tetragonal Al₅AgTe₈ (space group P-42m); Boltzmann equation in r2SCAN+rVV10; share of the lattice thermal conductivity that is tunnelling between modes at 300 K by the Boltzmann equation in r2SCAN: 3.63 %; ratio of the best direction's lattice thermal conductivity to the worst's at 300 K by the Boltzmann equation in r2SCAN: 3.21; lattice thermal conductivity in its worst direction at 300 K by the Boltzmann equation in r2SCAN: 1.10 W/(m K); mean width of the phonons, as a share of their frequency, at 300 K by the Boltzmann equation in r2SCAN: 1.15 %; mean lattice thermal conductivity at 300 K by the Boltzmann equation in r2SCAN: 2.71 W/(m K)
Ba2Mg3H10 (space group C2/m); r2SCAN+rVV10; formation energy: -0.49 eV per atom
ZrBi (space group Cmcm); vdW-DF-cx; volume: 24.6 Å³ per atom; vs experimental value: volume = 24.80 Å³/atom (293 K, diffraction)
Mg2Ga2Se4S (space group P-3m1), (0001) surface; r2SCAN+rVV10; surface energy: 0.13 J/m²
spinel Fe₂MnO₄ (space group Fd-3m); r2SCAN+U; largest atomic moment: 3.99 μB; magnetisation: 0.75 T; lead of parallel spins over the best other order: -170 meV per magnetic atom; vs experimental value: ordered moment = 4.6 μB (spinel, for Mn, 4.2 K, tetrahedral A site, neutron diffraction), saturation magnetisation = 0.503 T (spinel, 293 K)
hexagonal GaY₃N₂ (space group P6₃/mmc); r²SCAN; magnetic moment: 0.00 μB per atom
trigonal In₃Ca₉O₂ (space group P-3m1); r²SCAN (remark: the magnetic order is undecided); magnetic moment: 0.02 μB per atom
orthorhombic CuSe₃Br (space group Pmna); AMSET without the carriers' screening of phonons (r2SCAN's bands fitted to HSE06's, with spin-orbit coupling); mobility of holes at 900 K by AMSET: 3 cm²/(V s); peak power factor with holes at 900 K by AMSET: 5.5 μW/(cm K²); Seebeck coefficient with 10¹⁹ holes per cm³ at 900 K by AMSET: 482 μV/K; peak figure of merit with holes at 900 K for an assumed lattice: 0.40; mobility of holes at 900 K by AMSET along the second-best axis: 2 cm²/(V s); rate at which polar phonons scatter holes in the pure crystal at 900 K: 291.6 per ps
rhombohedral Al₃AgY₂ (space group R-3m); r²SCAN; volume: 20.3 Å³ per atom
cubic Y₃CBi (space group Pm-3m); r2SCAN+rVV10; bulk modulus: 82 GPa
tetragonal Zn₂SiTe₄ (space group I-42m); HSE06; formation energy: -0.39 eV per atom
AgSbTe (space group C2/m); HSE06; formation energy: -0.08 eV per atom
monoclinic Ti₄ScN₅ (space group C2/m); r²SCAN; phonon-limited resistivity at 300 K along the best direction in r2SCAN: 21.62 μΩ cm; ratio of the highest to the lowest resistivity by direction in r2SCAN: 1.66; phonon-limited resistivity at 77 K by Ziman's formula in r2SCAN: 2.05 μΩ cm; rise of the phonon-limited resistivity with temperature at 300 K in r2SCAN: 0.439 % per K; Drude lifetime of the electrons at 300 K in r2SCAN: 6.5 fs; plasma energy in r2SCAN: 5.28 eV
monoclinic CuSrLi (space group C2/m); r²SCAN; formation energy: -0.01 eV per atom
Mg2CdTe3 (space group Cmc21), temperature: 300; Boltzmann equation in the hybrid HSE06; mean lattice thermal conductivity in HSE06 at 300 K: 5.2 W/(m K); lattice thermal conductivity in its worst direction at 300 K by the Boltzmann equation in HSE06: 4.72 W/(m K); ratio of the best direction's lattice thermal conductivity to the worst's at 300 K by the Boltzmann equation in HSE06: 1.23; mean width of the phonons, as a share of their frequency, at 300 K by the Boltzmann equation in HSE06: 1.20 %; share of the lattice thermal conductivity that is tunnelling between modes at 300 K by the Boltzmann equation in HSE06: 1.00 %
tetragonal ordered CdTe₀.₂S₀.₈ (space group I-4m2); r2SCAN+rVV10; magnetic moment: 0.00 μB per atom
monoclinic Nb₂TiC₂ (space group C2/c); isotropic Eliashberg theory in r2SCAN; superconducting temperature by isotropic Eliashberg theory: 5.5 K
trigonal Nb₂Mg₄O₉ (space group P-3c1); r²SCAN; bulk modulus: 160 GPa
tetragonal RhCoCaSi₂ (space group I-4m2), spin-orbit: if heavy; r²SCAN; phonon-limited resistivity at 300 K along the best direction: 8.33 μΩ cm; ratio of the highest to the lowest resistivity by direction: 1.69; phonon-limited resistivity at 77 K by Ziman's formula in r2SCAN, with any correction for spin-orbit coupling: 1.13 μΩ cm; rise of the phonon-limited resistivity with temperature at 300 K in r2SCAN, with any correction for spin-orbit coupling: 0.402 % per K; Drude lifetime of the electrons at 300 K in r2SCAN, with any correction for spin-orbit coupling: 23.3 fs; plasma energy in r2SCAN, with any correction for spin-orbit coupling: 4.29 eV
tetragonal Sn₄La₁₀O₃ (space group I4/mmm); r2SCAN+rVV10; density: 6.89 g/cm³; energy above competing phases: 24 meV/atom; cohesive energy: 5.43 eV/atom; states at Fermi level: 0.85 per eV per atom
orthorhombic V₂O₅ (space group Pnma); GW (G0W0@r2SCAN); calculated band gap: 3.70 eV; vs experimental value: V2O5 (orthorhombic layered (Pmmn)): optical gap = 2.3 eV (single crystal, 300 K, transmission EELS)
KLuO2 (space group R-3m); r2SCANh; volume: 15.2 Å³ per atom
tetragonal BiAl₂P (space group I-42d), (211) surface plane; r2SCAN+rVV10; surface energy: 0.87 J/m²
Ba3Al3N5 (space group P-1); r²SCAN; electronic permittivity by r2SCAN: 5.68